According to SevenNet-0 (machine-learned potential), GaAl2N3 [P3m1, #156] has a mean atomic volume of 11.0 Å3/atom.
At the GGA-PBE level, CdHgSTe [Pmm2] (-0.5% biaxial strain in the (001) plane) shows a mean atomic volume of 31.1 Å3/atom.
At the SevenNet-l3i5 (machine-learned potential) level, Ti3Nb3Al2C4 [P3m1] shows a mean atomic volume of 13.2 Å3/atom.
In experiments on FeVO4 (Cmcm), the volume is 11.86 Å³/atom (diffraction). At the GGA-PBE level, FeVO4 [F222, #22] shows a mean atomic volume of 11.1 Å3/atom.
At the PET-OMAD-S (machine-learned potential) level, Li2TaNbO6 [R3, #146] (+1.6% [1-100] uniaxial strain) shows a mean atomic volume of 10.6 Å3/atom.
At the EAM (force field) level, TiTa2Al9 [Fmmm, #69] shows a mean atomic volume of 17.3 Å3/atom.
According to GGA-PBE, Sr2SnZrO6 [Fm-3m, #225] has a mean atomic volume of 14.2 Å3/atom.
At the MACE-MPA-0 (machine-learned potential) level, KAlZr2O6 [Fm-3m] shows a mean atomic volume of 14.7 Å3/atom.
At the CHGNet 0.3.0 (machine-learned potential) level, MnSi2 [I4/mcm, #140] shows a mean atomic volume of 12.4 Å3/atom.
According to revPBE+D3(BJ), AlBN2 [P-3m1] (at 4.5 GPa) has a mean atomic volume of 10.4 Å3/atom.
According to MACE-MPA-0+D3(BJ) (machine-learned potential), HfSeTe [P2/m, #10] (-2.4% [100] uniaxial strain) has a mean atomic volume of 26.4 Å3/atom.
According to PBE+D3(BJ), AlB5P6 [P-62m, #189] has a mean atomic volume of 16.3 Å3/atom.